First-principles data

crystal; space group; system; observed; theory; remark; result
C3Ge5; P-4m2, No. 115; -; -; GGA-PBEsol; -; density of states N(E) averaged over approximately EF ± 0.2 eV 0.247 states/eV per atom
NiSn; P2_13, No. 198; -; -; HSE12s; -; lowest zone-center optical phonon frequency (negative if imaginary) 70.99 cm⁻¹
ordered SrCaMgAs1.5P0.5; Cm, No. 8; -; -; r²SCAN; -; "mass density 3.559 g/cm^3; average nearest-neighbor distance 2.801 Å; cell length a 16.99 Å; b-axis length 4.362 Å; c-axis length 7.047 Å; lattice parameter β (conventional cell) 90.15 deg"
SnSi5C6; Pmm2; -; -; PET-OMAD-S (machine-learned potential); -; ΘD (elastic) 882.1 K
Cs2H2Pd; I4/mmm, No. 139; -; -; DFT-LDA; -; computed smallest direct gap 1.311 eV
CdCl3FKRb; Imm2, No. 44; -; -; DFT-LDA; doubtful: the cell and its end members may not have kept one structure; alloy formation enthalpy from the Immm parent compounds Rb2CdFCl3 and K2CdFCl3 -0.088 meV/atom
GePdTi; P-62m, No. 189; -; -; DFT-LDA; doubtful: it includes the strain energy of another functional's geometry; formation energy per atom -0.75 eV atom⁻¹
Ti2Cr; Cmcm; -1.5% biaxial strain in the (001) plane; -; SevenNet-l3i5 (machine-learned potential); -; mean atomic volume 14.8 Å³ per atom
F6GaY; Fm-3m, No. 225; -; -; HSE; doubtful: it includes the strain energy of another functional's geometry; formation energy per atom -3.58 eV atom⁻¹
AgBaAs; P-6m2; -; -; DFT-LDA; -; bulk modulus B0 59 GPa
Ca2LaYZn2; Pm, No. 6; -; -; HSE; -; "density of states N(E) averaged over approximately EF ± 0.4 eV 0.814 states/eV per atom; alloy formation enthalpy from the I4mm parent compounds CaLaZn and CaYZn 11.33 meV/atom"
chalcopyrite CuInS2; I-42d; -2% biaxial strain in the (100) plane; -; GGA-PBEsol; -; lowest zone-center optical phonon frequency (negative if imaginary) 68.67 cm⁻¹
hcp gold; -; -; "Au (Fm-3m): shear modulus = 27 GPa, Poisson's ratio = 0.42; Au (fcc, Fm-3m): Young's modulus = 80 GPa (298 K); Au (phase not stated): longitudinal speed of sound = 3.24 km/s (bulk (plate) velocity)"; GGA-PBEsol; -; "density of states N(E) averaged over approximately EF ± 0.2 eV 0.297 states/eV per atom; average vF 12.91 10⁵ m/s; modulus of rigidity (Hill average) 30.24 GPa; VRH-averaged elastic modulus E 85.73 GPa; Poisson's ratio from the Hill-averaged bulk and shear moduli 0.418; longitudinal wave velocity of the polycrystalline aggregate 3.336 km s⁻¹"
AgCo2Ti2; Immm, No. 71; -; -; GGA-PBEsol; -; "longitudinal wave velocity of the polycrystalline aggregate 5.135 km s⁻¹; aggregate shear-wave velocity VS 2.017 km s⁻¹; ΘD (elastic) 283.1 K"
ordered In0.8Ga0.2P; I-4, No. 82; -; -; GGA-PBEsol; -; effective mass of electrons 0.06 m_0
AlNbO4; I-4m2; -2% biaxial strain in the (001) plane; -; r²SCAN; -; out-of-plane strain ε⊥ for the (001) orientation 2.409 %
Pb3S3TeZn; R3m, No. 160; -; -; HSE; -; computed bandgap 1.27 eV
AgBr2Cl4Fr2Y; I4/mmm, No. 139; -; -; HSE; -; computed smallest direct gap 5.467 eV
Mg3O6Sc2; R3m, No. 160; -; -; MACE-MPA-0+D3(BJ) (machine-learned potential); -; formation energy per atom -3.19 eV atom⁻¹
ordered Mg0.25Cd0.5Zn0.25Te; Pmm2, No. 25; -; -; mBJ; -; computed bandgap 2.20 eV
La3OY; Pm-3m, No. 221; P = 1 GPa; -; DFT-LDA; -; mean atomic volume 25.9 Å³ per atom
TiMoC; Pmn21; -; -; GGA-PBEsol; -; bulk modulus B0 245 GPa
ordered Cs0.25K0.75H; I4/mmm, No. 139; ε_biax = +2.4% in the (001) plane; -; GGA-PBEsol; without LO-TO splitting; ω_max(Γ) 704 cm⁻¹
BaSr2CaTe4; P2/m; -; -; rev-vdW-DF2; doubtful; effective mass of electrons 0.30 m_0